First-principles data

When a (010)-oriented surface of Cd3 S1 Se1 Te1 (space group Imm2) (8.8 Å thick) is calculated with HSE06@PBE, the electron affinity (EA) is 4.1 eV.
We ran LDA on a (0001)-oriented slab of Al1 N1 (~15 Å thick) and found that its electron affinity (EA) is 2.3 eV.
When the (0001) surface of InCu3O2 (space group R-3m) (13.0 Å film) is calculated with PBEsol, the electron affinity (EA) is 4.1 eV.
We ran PBEsol on the (010) surface of alpha-PbF2 (space group Pnma) (7.7 Å film) and found that its electron affinity (EA) is 2.3 eV.
When a (001) film of Cu2S (about 8 Å thick, with Au for the outermost Cu) is calculated with r2SCAN, the electron affinity (EA) is 3.6 eV.
When a (010)-oriented surface of Al2 As1 Ga2 P3 (space group Cm) (7.8 Å thick) is calculated with RPBE, the electron affinity (EA) is 3.8 eV.
When an atomically thin sheet of Hf2 S3 Se3 Ti1 (space group Cm) (2L) is calculated with LDA, the electron affinity (EA) is 5.7 eV.
We ran HSE06@PBE on a (100)-oriented surface of Ga1 Se2 Tl1 (space group I4/mcm) (15.6 Å thick) and found that its electron affinity (EA) is 4.8 eV.
We ran PBE+D3 on a (0001)-oriented surface of Lu2 O3 (space group P-3m1) (5.6 Å thick) and found that its electron affinity (EA) is 2.9 eV. In experiments on Lu2 O3 (Ia-3), the electron affinity is 2 eV.
When an atomically thin sheet of Hg1 Pb1 Te2 (space group R3m) (2L) is calculated with r2SCAN+D3(BJ) (remark: doubtful), the electron affinity (EA) is 4.7 eV.
When a (11-20)-oriented surface of Cd1 Mg2 S4 Zn1 (space group R-3m) (7.4 Å thick) is calculated with LAK, the electron affinity (EA) is 3.9 eV.
When a (10-10)-oriented surface of As2 Ga3 P1 (space group P63mc) (6.8 Å thick) is calculated with RPBE, the electron affinity (EA) is 3.5 eV.
We ran PBE+D3(BJ) on an atomically thin sheet of S2 Si1 (space group P42/nmc) (3L) and found that its electron affinity (EA) is 4.0 eV.
When a (11-20)-oriented surface of Cd1 O2 Zn1 (space group P3m1) (6.8 Å thick) is calculated with PBEsol, the electron affinity (EA) is 5.0 eV.
We ran LAK on the (100) surface of rutile GeO2 (space group P42/mnm) (6.6 Å film) and found that its electron affinity (EA) is 5.7 eV.
We ran LDA on an atomically thin sheet of 3R-MoS2 (space group R3m) (2L) (remark: doubtful) and found that its electron affinity (EA) is 4.5 eV. Measurements on MoS2 (P63/mmc) find an electron affinity of 4 eV.
When an atomically thin sheet of Cr1 Si1 Te3 (space group R-3) (2L) is calculated with rVV10, the electron affinity (EA) is 4.6 eV.
We ran r2SCAN on an atomically thin sheet of 3R-MoTe2 (space group R3m) (2L) (remark: doubtful) and found that its electron affinity (EA) is 3.9 eV. Experiment gives MoTe2 (P63/mmc) an electron affinity of 4.14 eV (film, 5.6 nm, UPS valence edge combined with the Tauc gap).
When an atomically thin sheet of Ge2 S1 Se1 (space group Pmc21) (2L) is calculated with LDA, the electron affinity (EA) is 3.7 eV.
We ran PW91 on the (11-20) surface of AlBN2 (space group P3m1) (4.3 Å film) and found that its electron affinity (EA) is 3.1 eV.
When a (11-20)-oriented surface of Ga2 Ge1 Te1 (space group R3m) (8.3 Å thick) is calculated with PBE, the electron affinity (EA) is 4.0 eV.
When the (10-10) surface of lonsdaleite (C) (space group P63/mmc) (4.4 Å film, hydrogen-capped) is calculated with PBE0@PBE, the electron affinity (EA) is 0.5 eV.
We ran r2SCAN on a (11-20)-oriented surface of Mg1 Te2 Zn1 (space group P3m1) (4.4 Å thick) and found that its electron affinity (EA) is 2.7 eV.
We ran HSE06@PBE on a sheet of GeS2 (space group P42/nmc) (2 layers) and found that its electron affinity (EA) is 4.0 eV.
When a (101)-oriented surface of Hf1 O2 (space group P42/nmc) (11.9 Å thick) is calculated with PBE, the electron affinity (EA) is 2.5 eV. Experiment gives Hf1 O2 (phase not stated) an electron affinity of 2.7 eV.
We ran PBE on the (100) surface of TiWO5 (space group Pmn21) (5.7 Å film) and found that its electron affinity (EA) is 5.2 eV.
When a (110)-oriented surface of rock-salt KCl (space group Fm-3m) (11.0 Å thick) is calculated with LDA, the electron affinity (EA) is 1.1 eV. Experiment gives KCl (Fm-3m) an electron affinity of 0.6 eV (published photoelectric threshold minus luminescence-excitation gap).
When a (11-20)-oriented surface of Al1 Ga1 N2 (space group P3m1) (4.8 Å thick) is calculated with HSE06@PBE, the electron affinity (EA) is 3.6 eV.
When a (11-20)-oriented surface of As4 Ga5 P1 (space group R3m) (6.0 Å thick) is calculated with PBE, the electron affinity (EA) is 4.7 eV.
We ran r2SCAN+rVV10 on an atomically thin sheet of theophrastite (H2NiO2) (1L nanosheet) and found that its electron affinity (EA) is 1.0 eV.
When a sheet of BiSb3Se2Te4 is calculated with PBEsol, the electron affinity (EA) is 4.4 eV.
We ran PBEsol on an atomically thin sheet of O2 Pb1 Sn1 (space group P21/m) (1L nanosheet) and found that its electron affinity (EA) is 2.0 eV.